Calculated properties

Si3Ge2Sn [P3m1] (-1% uniaxial strain along [1-100]) was studied in PBEsol, where its density of electronic states g(E) within roughly 0.2 eV on either side of the Fermi level equals 0.091 states/eV per atom.
Zr3Ta3Ga4 [Amm2] was studied in vdW-DF-cx, where its density of electronic states g(E) within roughly 0.2 eV on either side of the Fermi level equals 0.706 states/eV per atom.
Within PBE+D3(BJ), NbWMo2Se8 [Pmm2] (+1.6% biaxial strain in the (010) plane) is found to have an E_strain of 6.554 meV atom⁻¹ and an avg. in-plane stress (+ = tension) of 3.283 GPa.
Within SevenNet-l3i5 (machine-learned potential), ZrCr3N4 [R-3m, #166] is found to have a single-crystal elastic constant C44 of 96.42 GPa, a Poisson's ratio (Voigt–Reuss–Hill average) of 0.372, a polycrystalline longitudinal elastic wave velocity v_l of 7.452 km s⁻¹, a polycrystalline transverse sound velocity of 3.359 km s⁻¹ and a Debye temperature derived from elastic moduli of 529.6 K.
Within PBEsol, TiS [P63mc] is found to have a volume per atom of 18.2 Å³ per atom. In experiments on TiS (R-3m), the volume is 14.86 Å³/atom (diffraction).
Within r²SCAN+D3(BJ), TiVCSi [R3m, #160] (fixed ZrVCSi cell) is found to have a density of electronic states g(E) within roughly 0.2 eV on either side of the Fermi level of 0.890 states/eV per atom and an average Fermi velocity of 2.693 10⁵ m/s.
Within PBEsol, CrVO4-type FePO4 (remark: not the ground state) is found to have a spin polarization ratio near the Fermi energy of -12.01 % and a largest local magnetic moment (spin contribution) of 3.901 μB. Experimentally, FePO4 (Pnma) has an ordered moment of 4.15 μB (for Fe, at 2 K, by neutron diffraction, on a powder).
YF3 [Fm-3m, #225] was studied in PBEsol, where its volume per atom equals 10.4 Å³ per atom. When YF3 (Pnma) is measured, the volume is 11.95 Å³/atom (diffraction).
IrPt3Ni4Si8 [Pm, #6] was studied in PET-OMat-S (machine-learned potential), where its volume per atom equals 13.7 Å³ per atom.
Li2Mg4CoAu [R-3m, #166] (+2.4% [0001] uniaxial strain) was studied in PBEsol, where its density of electronic states g(E) within roughly 0.2 eV on either side of the Fermi level equals 0.531 states/eV per atom, its E_strain equals 3.050 meV atom⁻¹ and its axial stress under uniaxial loading (tensile positive) equals 2.480 GPa.
Within PBEsol, HfVO4 [Cmmm] is found to have a formation enthalpy of -2.95 eV per atom.
Within PBE, wurtzite InP [P63mc, #186] is found to have a volume per atom of 26.3 Å³ per atom. In the lab, InP (F-43m) shows a volume of 25.03 Å³/atom (diffraction).
PbSn4Te5 [I4/mmm, #139] was studied in PET-MAD-S 1.6 (machine-learned potential), where its formation enthalpy equals -0.33 eV per atom.
Na2Mn3InO8 [R-3m, #166] was studied in PBE+U, where its formation enthalpy equals -1.92 eV per atom.
Within SevenNet-0 (machine-learned potential), Sr2ZrSnO6 [I4/m, #87] is found to have a volume per atom of 14.1 Å³ per atom.
Within r2SCAN, La2ScRuO6 [P4/mmm, #123] is found to have a density of electronic states g(E) within roughly 0.2 eV on either side of the Fermi level of 0.198 states/eV per atom.